Simulation summary

ZnAu2SiTe4 in I-4 | HSE06 | calculated minimum direct band gap 0.64 eV | calculated energy gap including spin-orbit interaction 0.45 eV | mass per unit volume 7.07 g/cc | energy above the convex hull of competing phases 36 meV per atom
Sn(SO4)F2 in P21/c | r2SCAN+rVV10 | conduction-band effective mass 0.73 m_0
Rb8Al8O15(O2) in No. 1 | HSE06 | calculated minimum direct band gap 5.61 eV | calculated energy gap including spin-orbit interaction 5.58 eV
A15 trivanadium silicide | r2SCAN (remark: the magnetic order is undecided) | highest magnetic moment on any atom 0.18 μ_B | saturation magnetization 0.17 T | magnitude of the spin polarization at the Fermi level 32 % | min(E_non-FM) − E_FM 4 meV per magnetic atom
Na2CuAs in No. 63 | r2SCAN | bulk modulus K 34 GPa
Mn6Ni16Si7 in No. 225 | r2SCAN | net magnetic moment μ 0.00 μ_B/atom
InHf2ZrS6 in No. 8 | r2SCAN+rVV10 | E_f -1.60 eV/atom
Ga2SnGeTe2 in No. 160 | the study of doping limits (r2SCAN+rVV10, against HSE06's band edges) | Fermi-level limit for hole doping, measured upward from the top of the valence band -0.70 eV | n-type dopability limit below the conduction-band minimum (CBM) 0.36 eV
Ti2Nb4N3Cl5F in No. 2, (001)-oriented surface | r2SCAN+D4 | surface energy per unit area 0.10 J m⁻²
CaUB4C4 in No. 128 | r2SCAN | cell volume per atom 10.6 Å3/atom
Ba8Bi8HCl39 in No. 3 | HSEsol | E_f -1.69 eV/atom
PaPt in Pm-3m | r2SCAN | net magnetic moment μ 0.38 μ_B/atom
MoGaAl in Fdd2, (111) surface | r2SCAN | surface energy per unit area 1.70 J m⁻²
Zr2Se in No. 129 | r2SCAN | E_f -0.99 eV/atom
BaIrSi in No. 64 | PBEsol | modulus of elasticity in shear 23 GPa | Young's modulus of elasticity 63 GPa
Zn6In5GaAs6Te6 in No. 1 | r2SCAN+rVV10 | E_f -0.42 eV/atom
CaMn2O4 in No. 70 | r2SCANh | calculated minimum direct band gap 3.05 eV | mass per unit volume 4.35 g/cc | energy above the convex hull of competing phases 47 meV per atom; vs observed: CaMn2O4 (marokite, Pbcm): density = 4.64 g/cm³ (single crystal)
(C16H17ONSe)(C16H17O2N) in No. 1, (1-10)-oriented surface | r2SCAN+D4 | surface energy per unit area 0.09 J m⁻²
ThHfO4 in No. 13 | HSE06 | calculated minimum direct band gap 6.47 eV | calculated energy gap including spin-orbit interaction 6.30 eV
Cs2Zn3Sn2S8 in No. 5 | HSE06 | calculated minimum direct band gap 2.59 eV | calculated energy gap including spin-orbit interaction 2.57 eV
KCdZn2(BO3)2F in No. 163 | an optimally tuned hybrid (PBE-based, with a spin-orbit correction) | calculated optimally tuned hybrid-functional separation between the lowest direct gap and the fundamental gap 0.37 eV
Li4Zn2GaNbS8 in No. 111, (110)-oriented surface | r2SCAN | surface energy per unit area 0.34 J m⁻²
BeZr4Ta2Br12 in No. 2, (1-11)-oriented surface | r2SCAN+rVV10 | surface energy per unit area 0.30 J m⁻²
Cs4Ca3I10 in No. 139, (110)-oriented surface | r2SCAN+rVV10 | surface energy per unit area 0.26 J m⁻²
Be3N2 (triberyllium dinitride) in No. 224, spin polarisation off | r2SCAN | E_f -0.92 eV/atom; vs observed: Be3N2 (Ia-3): formation enthalpy = -569 kJ/mol (298 K)
Ir2Cu3 in No. 166 | r2SCAN | cell volume per atom 12.9 Å3/atom
TiZn2Ga in No. 123, spin polarisation off | r2SCAN | E_f -0.37 eV/atom
Nd2Ir2O7 (neodymium iridate) in No. 148 | r2SCAN | E_f -2.12 eV/atom
HoGaO3 in Pnma | r2SCAN | bulk modulus K 206 GPa
ordered GeSe0.75S0.25 in No. 186 | HSE06 | calculated band gap 0.35 eV; vs observed: GeSe0.75S0.25 (alloy, Pnma): band gap = 1.27 eV (nanostructure, diffuse reflectance)
BaAu5 in No. 191 | r2SCAN | bulk modulus K 93 GPa
CrVN2 in No. 187 | r2SCAN | modulus of elasticity in shear 232 GPa | Young's modulus of elasticity 546 GPa